Calculated properties

| formula | space group | system | theory | remark | result | lab value |
|---|---|---|---|---|---|---|
| orthorhombic PbHfO3 | Amm2, orthorhombic | +2.4% biaxial strain in the (100) plane | MACE-MPA-0 (machine-learned potential) | - | volume per atom 15.1 A^3/atom | unstrained PbHfO3 (Pbam): volume 13.97 Å³/atom (diffraction) |
| monoclinic MnBiS3 | C2/m, monoclinic | - | MACE-MPA-0 (machine-learned potential) | doubtful: it includes the strain energy of another functional's geometry | E_f -0.35 eV atom⁻¹ | - |
| tetragonal Mn3SiC | I4/mcm, tetragonal | - | DFT (PBE) | - | largest atomic spin magnetic moment 1.830 μ_B | - |
| monoclinic Sn3CGe2 | Cm, monoclinic | - | PET-MAD-S 1.6 (machine-learned potential) | - | bulk modulus B0 65 GPa | - |
| monoclinic InAl2AsSb2 | Cm, monoclinic | - | DFT-LDA | - | lowest zone-center optical phonon frequency (negative if imaginary) 51.29 cm⁻¹ | - |
| trigonal ScVBr6 | P-31m, trigonal | - | DFT-LDA | - | DOS within ~0.2 eV of EF 0.777 states/eV per atom; near-EF spin polarization 100 %; largest atomic spin magnetic moment 1.758 μ_B | - |
| cubic Al | Fm-3m, cubic | at 6 GPa | r2SCAN meta-GGA | - | DOS within ~0.2 eV of EF 0.325 states/eV per atom; average electron speed at the Fermi level 15.60 10⁵ m/s; melting point 1471 K | Al (Fm-3m) at ambient pressure: melting point 933.4 K (99.996% purity) |
| Ge2In2STe4 | Cm | at 2 GPa | MACE-MPA-0 (machine-learned potential) | - | volume per atom 27.2 A^3/atom | - |
| rhombohedral MoSTe | R3m, rhombohedral | +1.2% biaxial strain in the (0001) plane | GW (G0W0 from PBEsol) | - | calculated Eg 0.62 eV | - |
| rhombohedral GeCrTe3 | R-3, rhombohedral | +1% biaxial strain in the (0001) plane | PBE+D3(BJ) | - | magnetization M 0.60 μB/atom | unstrained GeCrTe3 (layered van der Waals honeycomb, R-3): saturation moment per atom 0.6 μB (single crystal, 2 K, isothermal magnetization) |
| monoclinic MgCd2ZnSe4 | Cm, monoclinic | - | DFT (PBEsol) | - | volume per atom 26.1 A^3/atom | - |
| hexagonal Mo2VReS8 | P-6m2, hexagonal | +2% biaxial strain in the (0001) plane | PBE+D3(BJ) | - | magnetization M 0.11 μB/atom | - |
| PtNi4Al5 | P4/mmm | - | MACE-MPA-0 (machine-learned potential) | - | volume per atom 12.5 A^3/atom | - |
| CaSeO4 | F-43m | - | DFT (PBEsol) | without LO-TO splitting | top zone-centre optical mode 890 cm⁻¹ | - |
| rock-salt GdN | - | at 4 GPa | DFT (PBEsol) | - | magnetization M 3.50 μB/atom | GdN (Fm-3m) at ambient pressure: saturation moment per atom 3.3 μB (0 K) |
| orthorhombic HgMg3S2Se2 | Cmm2, orthorhombic | - | HSE06@PBE | - | calculated Eg 2.48 eV | - |
| tetragonal InGeSbTe4 | I-4m2, tetragonal | at 6 GPa | DFT (PBEsol) | - | DOS within ~0.2 eV of EF 0.350 states/eV per atom | - |
| 2H-WSSe | P63mc | - | MACE-MPA-0+D3(BJ) (machine-learned potential) | - | volume per atom 19.5 A^3/atom | - |
| rhombohedral Zr4CN3 | R-3m, rhombohedral | +1.5% biaxial strain in the (10-10) plane | DFT (PBEsol) | - | volume per atom 12.3 A^3/atom | - |
| monoclinic Ti3V3C2N4 | C2/m, monoclinic | +2.4% biaxial strain in the (001) plane | DFT (PBE) | - | lattice constant a 10.14 Å; length of lattice vector b 3.047 Å; c 8.328 Å; density ρ 5.385 g/cm³; average distance from each atom to its closest neighbor 2.040 Å; min. Ti–1NN distance 2.044 Å | - |
| hexagonal AlB3Sb4 | P-6m2, hexagonal | - | PBE+D3(BJ) | - | density ρ 5.358 g/cm³; average distance from each atom to its closest neighbor 2.348 Å; lattice constant a 3.990 Å; c 12.29 Å; average distance from the Sb site to its 3 nearest neighbors 2.348 Å | - |
| cubic Ti6IrCu | Pm-3, cubic | - | MACE-MPA-0 (machine-learned potential) | - | lowest zone-center optical phonon frequency (negative if imaginary) 84.75 cm⁻¹ | - |
| Cd2Zn6S5Se3 | P3m1 | +1% biaxial strain in the (11-20) plane | DFT (PBEsol) | - | electron effective mass 0.12 m_0 | - |
| monoclinic In2GaAlN4 | Pm, monoclinic | -2% uniaxial strain along [001] | HSE06@PBE | - | calculated Eg 1.67 eV | - |
| monoclinic NbWHf2O8 | Cm, monoclinic | - | r2SCAN+D3(BJ)-ATM | doubtful | DOS within ~0.4 eV of EF 0.200 states/eV per atom | - |
| trigonal ScIn3Al2N6 | P3m1, trigonal | +4.5% uniaxial strain along [0001] | PET-OMAD-S (machine-learned potential) | - | elastic strain energy 18.37 meV/atom; uniaxial stress (tension positive) 9.866 GPa | - |
| orthorhombic ZrGe2SiO8 | Cmm2, orthorhombic | - | DFT (PBEsol) | - | lowest zone-center optical phonon frequency (negative if imaginary) 52.51 cm⁻¹ | - |
| trigonal Zn2NiO3 | P-3m1, trigonal | - | DFT (PBE) | - | magnetization M 0.00 μB/atom | - |
| trigonal In4PAs2Sb | P3m1, trigonal | - | MACE-MPA-0+D3(BJ) (machine-learned potential) | without LO-TO splitting | top zone-centre optical mode 316 cm⁻¹ | - |
| tetragonal TaP | I41md, tetragonal | - | r2SCAN+SOC | - | volume per atom 15.8 A^3/atom | - |
| cubic CsPbBr3 | - | - | DFT (PBEsol) | - | hole eff. mass (directional harmonic avg.) 0.134 m_0; Voigt–Reuss–Hill shear modulus 8.71 GPa; polycrystalline Young's modulus (Hill) 23.02 GPa; c11 51.41 GPa; c12 6.39 GPa | CsPbBr3 (Pnma): hole mass 0.24 m_e (single crystal, angle-resolved photoelectron spectroscopy), Young's modulus 15.8 GPa |
| trigonal CdCuO2 | P3m1, trigonal | +1.6% uniaxial strain along [0001] | DFT-LDA | doubtful | volume per atom 12.9 A^3/atom | - |